When chalcopyrite CuBSe2 (I-42d) is calculated with HSE06, the calculated band gap is 2.38 eV. We ran PBEsol on CsNaBr2 (R-3m) (at 3 GPa) and found that its calculated band gap is 4.18 eV. When intermetallic Mg₂NiGa₃ (Pmm2, #25) (using the Mg₂PdGa₃ cell parameters) is calculated with r²SCAN, the calculated band gap is 0.00 eV. We ran r²SCAN on Al2BP3 (Imm2) (+1.5% biaxial strain in the (001) plane) and found that its calculated band gap is 1.17 eV. Experimentally, unstrained InSe (R3m) has a band gap of 1.26 eV (300 K, Photoluminescence). When InSe (Pnnm) (on the lattice of InS) is calculated with LDA (remark: doubtful: it relaxed to a cell whose proportions differ from the given one's by over 8%), the calculated band gap is 0.00 eV. Experiment gives AgAlS2 (chalcopyrite, I-42d) at ambient pressure a band gap of 3.13 eV. We ran DD-RSH-CAM on silver thioaluminate (AgAlS₂) (Pna2₁, #33) (pressurized to 4 GPa) and found that its calculated band gap is 4.16 eV. We ran HSE06 on Ga₆PAs₄Sb (P3m1, #156) and found that its calculated band gap is 0.39 eV. We ran HSE06+D3(BJ) on SnPtS₂TeSe (C2/m, #12) (-2.4% uniaxial strain parallel to [010]) and found that its calculated band gap is 1.12 eV.